Computed values

[r2SCAN+SOC] InPd₄SnZn₂ (No. 123): V/N = 15.8 Å3/atom
[BLYP] B₂BaO₆Y (No. 148): E_f = -2.95 eV atom⁻¹
[SCAN+rVV10] CTiZr (No. 189): D(E) averaged from about 0.2 eV below to about 0.2 eV above E_F = 0.579 states/eV per atom
[PBEsol] MnCo2Pb (Fm-3m): total magnetic moment per atom = 1.27 Bohr magnetons per atom
[EV93] Na3As-type Na₃Sb: calculated minimum vertical band gap = 0.794 eV [lab value: band gap = 1.1 eV (hexagonal, Na3As type, n-type)]
[PBEsol] In₄NiPd (No. 123): room-temperature resistivity = 5.9 μΩ cm
[PET-OMAD-S (machine-learned potential)] beta-Ga₂Se₃ (No. 9): E_f = -0.56 eV atom⁻¹ [lab value: Ga2Se3 (phase not stated): formation enthalpy = -405.85 kJ/mol (298 K)]
[r2SCAN] Co₂MnNi₂ (No. 12) (remark: doubtful: the cell and its end members may not have kept one structure): formation energy referenced to the I4/m phases of MnNi₄ and MnCo₄ = 19.88 meV atom⁻¹
[WC] Y4As3S (Cmmm): D(E) averaged from about 0.4 eV below to about 0.4 eV above E_F = 0.227 states/eV per atom
[HSE06] VRhGe (F-43m): calculated minimum vertical band gap = 1.834 eV
[r2SCAN] CoMnNiPt (No. 47), +0.75% biaxial strain in the (001) plane: first-shell Co bond distance (max.) = 2.674 Å, lattice strain Δd/d_0 of the (001) planes = -0.825 %
[r2SCANh] SSn (No. 36), -1.5% biaxial strain in the (001) plane: calculated minimum vertical band gap = 1.809 eV [lab value: unstrained SSn (alpha-SSn, orthorhombic Pnma): smallest direct gap = 1.3 eV (single crystal, 300 K, spectroscopic ellipsometry)]
[optPBE-vdW] Al₂Cu₃Ta (No. 123): calculated electronic band gap = 0.00 eV
[r2SCAN] CGe₃Pb₃Sn (No. 156): V/N = 27.5 Å3/atom
[AM05+U] Cu₂GeO₄ (No. 70), +2% biaxial strain in the (110) plane: maximum local spin moment = 0.648 μ_B [lab value: unstrained Cu2GeO4 (I41/amd): ordered moment = 0.89 μB (for Cu, 2 K, neutron powder diffraction)]
[RPA@r2SCAN] zinc-blende OSr (No. 216): E_f = -2.80 eV atom⁻¹ [lab value: OSr (NaCl type, Fm-3m): formation enthalpy = -592 kJ/mol (298 K)]